First-principles data

DFT-HSE06 predicts that GaAl4As4Sb in Imm2 (+1.5% biaxial strain in the (001) plane, other dimensions held) has a calculated smallest direct gap of 1.582 eV, an energy relative to the unstrained cell of 5.220 meV/atom and a mean in-plane stress, positive in tension of 2.371 GPa.
WC gives YPb3 in Pm-3m, no. 221 a lowest optical phonon at the zone centre (negative if imaginary) of 66.99 cm⁻¹.
rVV10 gives C16H10ZnN4O2 in P-1, no. 2 (remark: doubtful) a mean electron effective mass of 4.25 m_e.
HSE06+D3(BJ) gives C17H15NO4 in P1, no. 1 (under biaxial strain of -2% in the (001) plane) a calculated band gap of 3.37 eV.
DFT-r2SCAN gives In4SbSe3 in I4/mmm (-0.5% biaxial strain in the (001) plane) a calculated band gap of 0.00 eV.
sX-LDA gives Cs4SrCaMg2Bi4 in C2, no. 5 a calculated band gap of 0.79 eV.
DFT-PBEsol predicts that MgB2GeO6 in R-3, no. 148 has a bulk modulus of 162 GPa.
sX-LDA gives HfIr in P4/mmm, no. 123 a density of states within about 0.2 eV of the Fermi level of 0.692 states/eV per atom and a mean Fermi velocity of 6.071 10⁵ m/s.
When SF6 (C2/m) at ambient pressure is measured, the volume is 12.64 Å³/atom (diffraction). rev-vdW-DF2 gives body-centered cubic sulfur hexafluoride (at 8 gigapascals) a volume of 11.0 Å³/atom.
DFT (LDA) gives AuS2TaO7 in Cmcm, no. 63 a calculated band gap of 1.27 eV.
PET-OMat-S (machine-learned potential) gives Mg2GeSe4 in Fd-3m, no. 227 a volume of 23.8 Å³/atom.
Experimentally, YbBr2 (Pnnm) has a volume of 33.46 Å³/atom (diffraction). HSE06+D3 gives YbBr2 (ytterbium(II) bromide) in P-3m1, no. 164 a volume of 32.4 Å³/atom.
rev-vdW-DF2 gives L12 YPt3 (remark: doubtful) a mean Fermi velocity of 3.963 10⁵ m/s.
N12 predicts that KInCl3 in R-3 has an elastic Debye temperature of 138.6 K.
PET-OMat-S (machine-learned potential) gives Fe2PdAlC in P4/mmm, no. 123 a volume of 11.8 Å³/atom.
AM05 predicts that KAgO2 in Pmmm, no. 47 (under biaxial strain of -3% in the (001) plane) has a mean electron effective mass of 0.70 m_e.